Simulation summary

zinc-blende GeSi | r2SCAN+rVV10 | V/N: 21.2 A^3/atom
Li2Ga2Ge2Si8Se2S (P-3m1) | r2SCAN+rVV10 | V/N: 20.8 A^3/atom
RhSb (Pnma) | r²SCAN | V/N: 18.7 A^3/atom [observed: volume 18.23 Å³/atom (diffraction)]
BiInO4 (P2/c) | r²SCAN | V/N: 13.1 A^3/atom